Simulation summary

## In31RuTe16S32 (Cm)
r²SCAN+rVV10 results
bulk elastic modulus: 20 GPa

## ReSi (P4/nmm, tetragonal), (111) surface plane
DFT (r2SCAN) results
specific surface energy: 2.27 J/m²

## Ca3Al2O6 (I4/mmm, tetragonal)
DFT (r2SCAN) results
calculated density: 3.56 g/cm^3
signed distance to the hull of all other phases (positive above): 42 meV/atom
cohesive energy (E_coh): 6.02 eV per atom
measured: Ca3Al2O6 (phase not stated): density = 3.038 g/cm³ (298 K, cubic)

## Ta3AlC (Cmcm, orthorhombic)
revTPSS results
theoretical energy band gap: 0.00 eV

## Y6MgSi2S14 (P3)
an estimate of Ce³⁺'s light (r²SCAN+U ΔSCF and a learned potential's force constants, scaled to measurement) results
estimated photon energy of 5d → 4f emission from trivalent cerium: 2.39 eV

## BaPd5 (P6/mmm, hexagonal), V_Ba (q = 0) defect, Ba-rich limit
DFT (r2SCAN) results
E_form: 4.87 eV

## Mn2Ga2Si (P-3m1)
DFT (r2SCAN) results
average volume per atom: 14.5 Å³ per atom

## Rb3InS3 (C2/m, monoclinic)
hybrid DFT (HSE06) results
average volume per atom: 34.6 Å³ per atom